niobium phosphide (I41md), at a pressure of 2 GPa | DFT-PBE | lowest Γ-point phonon frequency excluding acoustic modes (imaginary reported as negative): 180.9 cm^-1
LaNi2Si (R-3m), +3.38% [0001]/[11-20] shear strain | CHGNet 0.3.0 (machine-learned potential) | E(ε) − E(0): 0.554 meV atom⁻¹ | shearing stress (τ): 0.345 GPa
SnSSe, sheet, strained -1.6% along both in-plane axes | DFT-PBEsol | lowest Γ-point phonon frequency excluding acoustic modes (imaginary reported as negative): 136.2 cm^-1
LaErPAs (R3m) | DFT-PBE (remark: doubtful) | DOS within ~0.2 eV of E_F: 0.885 states/eV per atom | spin polarisation near the Fermi level: -66.49 %
Cd2Zn2S3Se (P3m1), +1.5% uniaxial strain along [0001], other dimensions held | HSE06@PBE | calculated lowest direct band-gap energy E_dir: 2.089 eV
Ag2Al2SSe3 (P3m1) | PBE+D3(BJ) | calculated bandgap: 0.0 eV
HfSnS4 (P-3m1), +2.4% biaxial strain parallel to (0001) | PBE+D3(BJ) | average volume per atom: 23 Å³ per atom
beta-NiGa | DFT-PBE | average volume per atom: 12 Å³ per atom; vs expt.: volume = 12.09 Å³/atom (diffraction)
B20 CoGe (P213) | DFT-PBE | bulk modulus B_0: 140 GPa
HfZrS4, sheet | DFT (LDA) | conduction band minimum below the vacuum level: 5.5 eV
Ta3AlC2 MAX phase, -2% biaxial strain parallel to (0001) | DFT-PBE | a-axis length: 3.039 Å | unit-cell edge length c: 19.53 Å | density ρ: 12.63 g cm⁻³ | mean NN distance: 2.296 Å | shortest Ta–X distance (X in the first shell): 2.177 Å | longest Ta bond length in the first coordination shell: 2.203 Å; vs expt.: unstrained Ta3AlC2 (P63/mmc): a = 3.1, c = 19.2 Å (293 K, diffraction), density = 12.2 g/cm³ (theoretical density from lattice parameters)
Ti2TaNbO8 (C2/m) | MACE-MPA-0 (machine-learned potential) (remark: without LO-TO splitting) | highest phonon wavenumber at q = 0 (without LO–TO splitting): 611 cm^-1